We ran PBEsol on Pb3HgTe4 in #6 and found that its V/N is 38.8 Å³/atom.
When As4S3 in #166 (pressure: 1.5 GPa) is calculated with r2SCAN+D3(BJ), the V/N is 20.2 Å³/atom. Measurements on As4S3 (Pnma) at ambient pressure find a volume of 26.28 Å³/atom (diffraction).
When Cu2GeSe3 in Cc is calculated with LDA, the V/N is 20.6 Å³/atom. Experimentally, it has a volume of 21.48 Å³/atom (293 K, diffraction).
When HfSnS2Se2 in #8 (-1.5% [001] uniaxial strain) is calculated with r2SCAN+D3(BJ)-ATM, the V/N is 24.6 Å³/atom.
We ran PBEsol on GaAl2N3 in #139 ((001) biaxial strain, ε = -1.6%) and found that its V/N is 8.5 Å³/atom.
We ran MACE-MPA-0 (machine-learned potential) on RbErTe2 in #166 and found that its V/N is 37.5 Å³/atom.
When Sr2TlInCl2Br4 in #6 is calculated with PBEsol, the V/N is 33.0 Å³/atom.
We ran r2SCAN on AgYTe2 in #160 and found that its V/N is 36.7 Å³/atom.
We ran PET-OMAD-S+D3(BJ) (machine-learned potential) on wurtzite BeO in #186 ((10-10) biaxial strain, ε = +2%) and found that its V/N is 7.0 Å³/atom. In the lab, unstrained BeO (P63mc) shows a volume of 6.90 Å³/atom (diffraction).
When Al3PBi2 in #156 is calculated with PBEsol, the V/N is 27.7 Å³/atom.
We ran r2SCAN on ordered In0.75Ga0.25As0.5P0.5 in #25 and found that its V/N is 25.6 Å³/atom.
When ordered BaSn0.5Ge0.5 in #38 is calculated with r2SCAN, the V/N is 36.6 Å³/atom.
When TlTeS in #1 is calculated with r2SCAN, the V/N is 31.9 Å³/atom.
When Y2AuGe in #38 is calculated with r2SCAN, the V/N is 23.8 Å³/atom.
We ran HSE06 on Hf2PdSb3 in P-4m2 and found that its V/N is 22.0 Å³/atom.
When CdZn2S3 in #156 ((11-20) biaxial strain, ε = +1.6%) is calculated with PBEsol, the V/N is 21.4 Å³/atom.
When ordered Cu2Sn0.5Ge0.5S3 in #8 is calculated with r2SCAN, the V/N is 19.1 Å³/atom.
When Zn3ScAlS6 in #160 is calculated with r2SCAN+D3(BJ), the V/N is 19.9 Å³/atom.
When ordered Zr0.25Ti0.75S2 in #166 (pressure: 6 GPa) is calculated with TM, the V/N is 18.3 Å³/atom.
When Mg2GeO4 in Fd-3m (+2% biaxial strain in the (001) plane) is calculated with PET-OMat-S (machine-learned potential), the V/N is 10.6 Å³/atom. As measured, unstrained Mg2GeO4 (Fd-3m) has a volume of 10.01 Å³/atom (diffraction).
We ran r2SCAN on Ca4YScSe6 in C2/m and found that its V/N is 24.4 Å³/atom.
We ran PET-OMAD-S (machine-learned potential) on Nb2V3Al in #166 ((11-20) biaxial strain, ε = +2.4%) and found that its V/N is 15.2 Å³/atom.
When Nb2W5 in R-3m is calculated with HSE12s, the V/N is 16.2 Å³/atom.
When LiScPtSn in #216 ((001) biaxial strain, ε = +2%) is calculated with TPSS, the V/N is 17.4 Å³/atom.